{"compound": "Al2Cu", "space_group": "I4/mmm", "system": "uniaxial strain ε = +2% along [100]", "method": "PET-MAD-S 1.6 (machine-learned potential)", "volume per atom [Å3/atom]": 14.2, "experimental value": "unstrained Al2Cu (I4/mcm): volume = 14.96 Å³/atom (diffraction)"}
{"compound": "Ba2SrSn3O9", "space_group": "Cmmm", "method": "rigid-ion Morse (force field)", "lowest optical-branch frequency at the BZ center (negative for an imaginary mode) [1/cm]": 87.26}